DFT results

[bond-order (force field)] wurtzite cadmium selenide, under biaxial strain of +0.8% in the (0001) plane: volume per atom = 27.9 A^3/atom [measured: unstrained CdSe (P63mc): volume 28.05 Å³/atom (diffraction)]
[r2SCAN meta-GGA] NiPdPt2Si4 (Pm, no. 6) (remark: doubtful: it includes the strain energy of another functional's geometry): heat of formation = -0.60 eV per atom
[DFT-LDA] RuZrSr2O6 (P4/mcc, no. 124): density of states within about 0.4 eV of the Fermi energy = 0.433 states/eV per atom, largest local spin magnetic moment μ_spin = 0.002 μB, E − E(I4/m ordering) = 25.97 meV per atom, electron spin polarization in an energy window around EF = -1.13 %
[DFT-LDA] CdZnW2O8 (P2): calculated energy gap = 2.81 eV
[DFT (PBEsol)] fcc nickel: magnetic moment per atom = 0.62 μB per atom [measured: saturation moment per atom 0.6 μB (bulk value)]
[PET-OMat-S (machine-learned potential)] GeSb2Se4, 2D slab: average two-dimensional elastic modulus E2D = 54.70 N/m
[DFT (PBEsol)] Sn4Ni3 (C2/m, no. 12), under biaxial strain of -0.8% in the (010) plane: distance from nickel to the furthest atom in its first coordination sphere = 2.712 Å, (010) out-of-plane strain = 0.739 %
[r2SCAN meta-GGA] LuLa3O6 (Pm, no. 6): heat of formation = -3.75 eV per atom
[DFT (PBE)] GaPd3Pb2 (R-3m, no. 166): density of states within about 0.2 eV of the Fermi energy = 0.590 states/eV per atom
[DFT-LDA] GaInSe2 (P4/mmm, no. 123): c13 = 41.96 GPa, c33 = 123.5 GPa, c44 = 20.24 GPa, VRH Poisson's ratio = 0.330, polycrystalline longitudinal elastic wave velocity vl = 3.991 km s⁻¹, aggregate shear-wave velocity VS = 2.011 km s⁻¹
[DFT (PBEsol)] SnGeSi6 (R3m, no. 160): a = 7.919 Å, lattice constant c = 9.674 Å, ρ = 3.412 g/cm^3, average nearest-neighbor distance ⟨dNN⟩ = 2.402 Å
[PET-MAD-S 1.6 (machine-learned potential)] CdPbTe2 (R-3m, no. 166), uniaxial strain ε = -1.2% along [0001]: volume per atom = 31.3 A^3/atom
[PET-OMat-S (machine-learned potential)] NiPtFeTa (P4mm, no. 99) (remark: without LO-TO splitting): top zone-centre optical mode = 234 cm^-1
[r2SCAN+rVV10] NbSTe (P-6m2, no. 187): heat of formation = -0.83 eV per atom
[PBE+D3(BJ)] In2SeS (P-6m2), +1.6% biaxial strain in the (0001) plane: a = 4.008 Å, lattice constant c = 16.23 Å, ρ = 5.011 g/cm^3, average nearest-neighbor distance ⟨dNN⟩ = 2.606 Å, shortest In–neighbor distance in the first coordination shell = 2.563 Å, distance from indium to the furthest atom in its first coordination sphere = 2.795 Å
[DFT-LDA] CuPdLi (Imma, no. 74): density of states within about 0.2 eV of the Fermi energy = 0.337 states/eV per atom
[DFT (PBEsol)] Ti2CSn MAX phase, +1.5% shear deformation between [11-20] and [1-100]: calculated energy gap = 0.00 eV
[MACE-MPA-0 (machine-learned potential)] NbTaAg2O6 (R-3, no. 148): Voigt–Reuss–Hill shear modulus = 69.80 GPa, Young's modulus E in the Hill approximation = 183.4 GPa, c11 = 267.0 GPa, c12 = 100.1 GPa, c13 = 123.4 GPa, c33 = 250.1 GPa
[r2SCAN meta-GGA] AlRu2Ta (P4/mmm, no. 123): c13 = 141.7 GPa, c33 = 458.5 GPa, c44 = 120.2 GPa, VRH Poisson's ratio = 0.267, polycrystalline longitudinal elastic wave velocity vl = 6.028 km s⁻¹, aggregate shear-wave velocity VS = 3.397 km s⁻¹
[DFT (PBE)] NbWS4, sheet, -1.5% biaxial strain in its plane: lowest zone-center optical phonon frequency (negative if imaginary) = 131.5 cm^-1
[DFT (PBEsol)] Mo2NbTa (P2/m, no. 10): aggregate shear-wave velocity VS = 2.604 km s⁻¹, Debye temperature ΘD from the average sound velocity = 343.5 K
[DFT (PBEsol)] CdHgSe2 (P3m1, no. 156): ρ = 6.834 g/cm^3, average nearest-neighbor distance ⟨dNN⟩ = 2.645 Å, a = 4.327 Å, lattice constant c = 7.057 Å, mean bond length between the Cd site and its 4 nearest neighbours = 2.642 Å
[DFT (PBEsol)] delafossite AgLuO2, uniaxial strain ε = +1% along [11-20]: static εr = 11.1
[DFT (PBE)] SnNiLa2O6 (P21/c, no. 14), ferromagnetic: largest local spin magnetic moment μ_spin = 1.553 μB
[PBEsol+SOC] Ga4N3As (P3m1, no. 156): density of states within about 0.2 eV of the Fermi energy = 0.110 states/eV per atom
[r2SCAN meta-GGA] SnFe2PbO6 (P4/mmm, no. 123): electron spin polarization in an energy window around EF = 32.75 %, largest local spin magnetic moment μ_spin = 3.385 μB
[optB88-vdW] ZrTiTe4 (P-3m1) (remark: doubtful: it includes the strain energy of another functional's geometry): heat of formation = -0.81 eV per atom
[DFT (PBE)] SnNbS4 (C2/m, no. 12) (remark: doubtful: it includes the strain energy of another functional's geometry): heat of formation = -0.64 eV per atom
[DFT (PBE)] Pt3TiSi3Ge (Pm, no. 6), uniaxial strain ε = +2% along [010]: density of states within about 0.2 eV of the Fermi energy = 0.539 states/eV per atom, energy relative to the unstrained structure = 2.086 meV per atom, uniaxial normal stress (compression negative) = 2.186 GPa
[DFT (PBE)] TiSO5 (Pnma): volume per atom = 14.2 A^3/atom [measured: volume 12.95 Å³/atom (298 K, diffraction)]
[PBE+D3(BJ)] LiYZn6P5 (I4mm), at 1 GPa: volume per atom = 16.9 A^3/atom
[r2SCAN meta-GGA] Ga3AlPAs3 (Cm): shortest As–neighbor distance in the first coordination shell = 2.436 Å, distance from arsenic to the furthest atom in its first coordination sphere = 2.469 Å